DFT results

Cl1 Fe1 O1 [P2/c] | rev-vdW-DF2 | computed gap between filled and empty levels 0.106 eV
coloradoite (HgTe) | DFT (LDA) | volume 33.9 Å³/atom; vs experiment: volume = 33.70 Å³/atom (diffraction)
As6 B1 Ga5 [Pmm2], V_{As} (q = 0) (site 1 of 4), 24-atom host supercell, chemical potentials taken from the elemental phases | LAK (remark: doubtful: it includes the strain energy of another functional's geometry) | defect formation energy 3.69 eV
Al2 In1 O6 Sc1 [Cm] | DFT-PBE (remark: doubtful: it includes the strain energy of another functional's geometry) | energy of mixing from InAlO3 and ScAlO3 in the Cm structure 12.70 meV/atom
ordered Sn0.5Ge0.5Bi2Te4 [Cm] | PBE+D3(BJ) | lattice constant a 27.64 Å | lattice constant b 4.355 Å | lattice constant c 7.547 Å | density 7.519 g/cm³ | mean distance to the nearest neighbour 3.028 Å | β of the conventional cell 95.24 °
(100) ordered Sr0.5Ca0.5TiO3 surface [I-42m], film thickness 5.4 Å | DFT-PBEsol | ionization energy 5.68 eV
zinc-blende CdTe [F-43m], Bi substituting for Te, 1 in 16 | DFT-PBEsol | lattice constant a 6.498 Å | mean distance from the doped site to its 4 nearest neighbours 2.813 Å | change in volume per atom 0.281 %
(010) Li2 Nb1 O6 Sb1 surface [Amm2], film thickness 6.6 Å | PW91 | ionization energy 7.74 eV
Mo1 Nb1 Se4 [P-6m2], W_{Mo}, site fraction 1/4 | r2SCAN+D3(BJ) | lattice constant a 3.380 Å | lattice constant c 12.89 Å | mean distance from the doped site to its 6 nearest neighbours 2.540 Å | change in volume per atom -0.059 %
(110) anatase TiO2 surface [I41/amd], film thickness 5.4 Å | Buckingham (force field) | surface energy 2.16 J/m2; vs experiment: TiO2 (anatase, I41/amd): mean surface energy = 0.7 J/m²
(110) 3C-SiC surface [F-43m], 7.7 Å slab, dangling bonds saturated with H | DFT-PBEsol | electron affinity 3.02 eV
(001) Fe surface [Fm-3m], film thickness 5.1 Å | DFT-r2SCAN (remark: doubtful) | density of states within about 0.2 eV of the Fermi level 2.497 states/eV per atom